DFT results

Compound & Space group & System & Functional & Calculated E_g (direct) [eV] & experiment \\
\hline
GeSi3 & P2/m & - & HSE06@PBE & 0.964 & - \\
barium scandium tantalum oxide Ba₂ScTaO₆ & P4/mmm, #123 & +1.5% biaxial strain in the (110) plane, other dimensions held & MS2 & 1.380 & unstrained Ba2ScTaO6 (Fm-3m): band gap = 4.66 eV (powder, diffuse reflectance) \\
gallium scandium nitride GaSc₃N₄ & P4̄3m, #215 & - & GW (G0W0@PBE) & 2.916 & - \\
SnGeSb4Te8 & R-3m & - & HSE06 & 0.485 & - \\